In4AlAs3Sb2 (R3m), +0.75% (0001) biaxial strain by AM05 → calculated VBM–CBM gap 0.00 eV
Pb2AlTaO6 (lead aluminum tantalum oxide) (Fm-3m) by revTPSS → electron band mass 0.26 m_e
intermetallic Au4AgIn (C2/m), uniaxially strained by +0.8% along [001] by PBEsol (remark: without LO-TO splitting) → highest phonon wavenumber at q = 0 (without LO–TO splitting) 158 1/cm
HfTiPtSe6 (P3m1) by rVV10 → electronic density of states near the Fermi level (within about 0.2 eV) 0.239 states/eV per atom, Hill-averaged shear modulus G_H 24.00 GPa, E_Hill 60.13 GPa, elastic stiffness c11 117.7 GPa, elastic stiffness c12 32.07 GPa, elastic stiffness c13 18.61 GPa
IrAsSe (P2_13) by SCAN (remark: doubtful: it includes the strain energy of another functional's geometry) → enthalpy of formation -0.60 eV per atom
ZnInAsSe (R3m) by MACE-MPA-0 (machine-learned potential) → volume per atom 26.9 Å³ per atom
Ti3AlC (Pm-3m) by rSCAN → electronic density of states near the Fermi level (within about 0.4 eV) 0.639 states/eV per atom
KTlS (potassium thallium sulfide) (P3m1) by r2SCAN0 → calculated minimum direct energy gap 3.228 eV
Cd2HgZn3Te6 (cadmium mercury zinc telluride) (P3m1) by ωB97X → calculated VBM–CBM gap 5.28 eV
BeZnSn2Sb3P (P1) by PET-OMat-S (machine-learned potential) → volume per atom 28.1 Å³ per atom
GaAl4N2Sb3 (I-4m2) by LDA → electronic density of states near the Fermi level (within about 0.2 eV) 0.386 states/eV per atom
MgTl2SiSe4 (I-42m), +1% (001) biaxial strain by SCAN → E_strain 0.871 meV atom⁻¹, average in-plane stress (σ_xx + σ_yy)/2 (tensile > 0) 0.564 GPa
NiSbSe (Pmn2_1) by LDA → volume per atom 18.6 Å³ per atom [experiment: NiSbSe (P213): volume = 18.79 Å³/atom (diffraction)]
K2NaH2F (Cm), +2.4% (001) biaxial strain by HSE06 → calculated minimum direct energy gap 4.458 eV
HfZrAg2 (P4mm) by rev-vdW-DF2 → volume per atom 19.8 Å³ per atom
Cu3NbSe3Te (R3m) by PBEsol → enthalpy of formation -0.43 eV per atom
ZrWS4 (zirconium tungsten sulfide) (P2/m) by rVV10 → volume per atom 20.4 Å³ per atom
Ag2SnSSe2 (Cmc21) by PET-MAD-S 1.6 (machine-learned potential) → Hill-averaged shear modulus G_H 8.95 GPa, E_Hill 24.97 GPa, Voigt-Reuss-Hill Poisson ratio ν_VRH 0.395, longitudinal sound velocity v_l (polycrystalline) 3.074 km/s, speed of sound (shear waves, polycrystal) 1.279 km/s, θ_D from elastic constants 144.4 K
Hg2Zn4S3Se3 (P3m1), uniaxially strained by +2% along [0001] by DD-r2SCANH → calculated VBM–CBM gap 1.65 eV
ScTi2Si2 (P4/mbm) by PBEsol → elastic stiffness c33 176.5 GPa, elastic stiffness c44 108.3 GPa, Voigt-Reuss-Hill Poisson ratio ν_VRH 0.211, longitudinal sound velocity v_l (polycrystalline) 7.849 km/s, speed of sound (shear waves, polycrystal) 4.753 km/s, θ_D from elastic constants 622.8 K
Ca4NAsTe (Cmcm) by PET-OMat-S (machine-learned potential) → Hill-averaged shear modulus G_H 33.79 GPa, E_Hill 82.56 GPa, Voigt-Reuss-Hill Poisson ratio ν_VRH 0.222, longitudinal sound velocity v_l (polycrystalline) 5.142 km/s, speed of sound (shear waves, polycrystal) 3.075 km/s, θ_D from elastic constants 346.4 K
rhombohedral Sb by r2SCAN → max. Γ phonon freq. (computed cell) 161.0 1/cm
intermetallic TiRu2RhAl2 (P4mm) by revTPSS → electronic density of states near the Fermi level (within about 0.2 eV) 0.333 states/eV per atom
K2ZnGeCl6 (R3) by PET-OMAD-S (machine-learned potential) → enthalpy of formation -1.38 eV per atom